[AM05] monoclinic CaO6Br2 (C2/c): harmonic average of the effective mass of holes over crystal directions = 1.892 m0
[PET-MAD-S 1.6 (machine-learned potential)] orthorhombic CaCu4P2 (Cmmm): V/N = 14.3 A^3/atom
[optB86b-vdW] cubic Rb2AgRhCl6 (Fm-3m): harmonic average of the effective mass of holes over crystal directions = 2.742 m0
[HSE06] monoclinic HgGeS (C2/m), at the lattice parameters of HgGeSe: calculated minimum direct band gap = 1.383 eV
[PBEsol] orthorhombic UIrSn2 (Immm): formation energy from the elements = -0.11 eV per atom
[SCAN] Lu3Ru2Pt (P4/mmm): average DOS within approximately ±0.2 eV of the Fermi level = 0.426 states/eV per atom
[r²SCAN] rhombohedral MgCdSTe (R3m): length of lattice vector a = 4.335 Å, unit cell dimension c = 42.71 Å, D_calc = 4.249 g/cm3, average distance from each atom to its closest neighbor = 2.581 Å
[PET-OMat-S (machine-learned potential)] tetragonal TiRu4Al3 (P4/mmm): V/N = 13.9 A^3/atom
[r²SCAN] CaAgBi (P63/mmc): V/N = 27.3 A^3/atom
[vdW-DF-cx] C34H16 (P21/c), -2.25% biaxial strain in the (001) plane, other dimensions held: electron effective mass = 1.31 m0
[PET-OMat-S (machine-learned potential)] monoclinic Sr2PtZn (P2_1/m): min. optical phonon freq. at Γ (imag. as negative) = 40.90 cm⁻¹
[rVV10] C5H5BO4 (P21/c), +1.2% biaxial strain in the (001) plane: harmonic average of the effective mass of holes over crystal directions = 2.424 m0, strain energy = 0.295 meV atom⁻¹, average in-plane normal stress (+ tensile, − compressive) = 0.407 GPa
[PBEsol+DMFT] tetragonal SrFeAlSe4 (P4/nbm), at 3 GPa: largest long-lived d-shell local moment in the paramagnetic state = 3.177 μB, max. instantaneous d moment = 3.292 μB
[PBEsol] cubic Nd3FeSn (Pm-3m), at the lattice parameters of Sc3FeSn: average DOS within approximately ±0.2 eV of the Fermi level = 3.873 states/eV per atom, DOS spin polarization near E_F = 87.93 %, highest spin moment of any atom = 3.006 μB
[HSE06] cubic MgPd2Ag (F-43m): calculated bandgap energy = 0.00 eV
[vdW-DF-cx] TlNa2Bi (Pmmn): G_VRH = 15.83 GPa, Young's modulus (Voigt–Reuss–Hill average) = 38.40 GPa, ν_H = 0.213, speed of sound (longitudinal, polycrystalline) = 2.547 km s⁻¹, polycrystalline transverse sound velocity = 1.539 km s⁻¹
[HSE06] rhombohedral Ti4IrNi3 (R-3m), -0.8% (0001) biaxial strain: calculated bandgap energy = 0.00 eV
[PET-OMat-S (machine-learned potential)] rhombohedral In3GaBN5 (R3m): min. optical phonon freq. at Γ (imag. as negative) = -228.3 cm⁻¹
[PBEsol] orthorhombic Ge5SiC4 (Imm2), at 9 GPa: average DOS within approximately ±0.2 eV of the Fermi level = 0.195 states/eV per atom
[SCAN] tetragonal Ti4Mn3Fe (I4/mmm), I4/mmm ordering, 42% unlike pairs (remark: doubtful: it includes the strain energy of another functional's geometry): energy relative to the P4/mmm ordering = -1.630 meV atom⁻¹
[r²SCAN] hexagonal Mo3InC2 (P6_3/mmc): D_calc = 8.925 g/cm3, average distance from each atom to its closest neighbor = 2.258 Å, length of lattice vector a = 3.103 Å, unit cell dimension c = 19.04 Å, mean distance between the indium site and the 12 closest atoms = 3.047 Å
[r²SCAN] orthorhombic Al3In3P2N3Sb (Pmm2), under biaxial strain of +1% in the (100) plane, other dimensions fixed: average DOS within approximately ±0.4 eV of the Fermi level = 0.222 states/eV per atom, strain energy = 2.335 meV atom⁻¹, average in-plane normal stress (+ tensile, − compressive) = 2.104 GPa
[r²SCAN] PbI2, two-dimensional crystal, -0.5% equibiaxial in-plane strain: electron effective mass = 0.28 m0
[HSE06] trigonal Ca2SeF2 (P-3m1): V/N = 18.6 A^3/atom
[PET-OMAD-S (machine-learned potential)] Ba2TiTaO6 (Fm-3m), at 1.5 GPa: V/N = 13.0 A^3/atom
[CHGNet 0.3.0 (machine-learned potential)] L10 VRh, [110]–[001] shear strain: +2.25% (remark: doubtful: it relaxed to a cell whose proportions differ from the given one's by over 8%): strain energy = 0.937 meV atom⁻¹, shearing stress (τ) = 0.921 GPa
[SevenNet-0 (machine-learned potential)] tetragonal MoSiC2 (P-4m2), at 2.5 GPa: min. optical phonon freq. at Γ (imag. as negative) = 158.9 cm⁻¹
[r²SCAN] hexagonal Ta4V3 (P6/mmm): length of lattice vector a = 4.968 Å, unit cell dimension c = 5.293 Å, D_calc = 12.87 g/cm3, average distance from each atom to its closest neighbor = 2.619 Å
[r2SCAN+D3(BJ)] C6H4S4 (P-1), at 4.5 GPa (remark: doubtful: the cell isn't fully relaxed): V/N = 11.7 A^3/atom; vs experiment: C6H4S4 (P-1) at ambient pressure: volume = 14.46 Å³/atom (100 K, diffraction)
[SevenNet-0 (machine-learned potential)] tetragonal ScPtAu2 (P4/mmm): min. optical phonon freq. at Γ (imag. as negative) = 53.56 cm⁻¹
[SevenNet-0 (machine-learned potential)] rhombohedral ZnInAsSe (R3m): G_VRH = 18.34 GPa, Young's modulus (Voigt–Reuss–Hill average) = 48.56 GPa, single-crystal elastic constant C11 = 74.42 GPa, single-crystal elastic constant C12 = 34.51 GPa, single-crystal elastic constant C13 = 29.53 GPa, single-crystal elastic constant C33 = 77.08 GPa
[HSE06+BSE] rhombohedral TlRbSn2O3 (R-3m): median of the energy distribution of optical transitions = 3.409 eV